Calculated properties

| formula | space group | system | functional | ΔE_f [eV per atom] | measured |
|---|---|---|---|---|---|
| Sc5GaGe2 | Cmcm | - | r²SCAN | -0.82 | - |
| K2HfTe2Cl | P-3m1 | - | r²SCAN+rVV10 | -1.45 | - |
| Mg3HgPo4 | Pmn21 | - | r²SCAN+rVV10 | -0.54 | - |
| (B3P4H16)(BF4) | Cm | - | r²SCAN+rVV10 | -0.70 | - |
| NaLa2BiSe2 (sodium lanthanum bismuth selenide) | P-3m1 | - | rev-vdW-DF2 | -1.52 | - |
| TaVMo2 | Fm-3m | - | r²SCAN | -0.12 | - |
| CaMnO3 (calcium manganese oxide) | Pnma | - | r²SCAN | -2.62 | formation enthalpy = -1238 kJ/mol (powder) |
| AcMgAl3 intermetallic | I-4m2 | - | r²SCAN | -0.33 | - |
| (NO2)B2F7 | C2 | - | r²SCAN+rVV10 | -2.25 | - |
| IrAlSi (iridium aluminum silicide) | Aea2 | - | r²SCAN | -0.83 | - |
| Ti3Nb3W2O16 (titanium niobium tungsten oxide) | P-1 | - | optB86b-vdW | -2.70 | - |
| beta-LiAsSe2 | - | - | r²SCAN+rVV10 | -0.64 | - |
| ZnB2O4 | I-4 | - | HSE | -2.24 | - |
| RbLuZnF6 (rubidium lutetium zinc fluoride) | Imma | - | PBE0 | -3.35 | - |
| YTa2O5N | Pc | - | r²SCAN | -3.06 | - |
| HgBe3F6 | Cm | no spin | r²SCAN+rVV10 | -3.11 | - |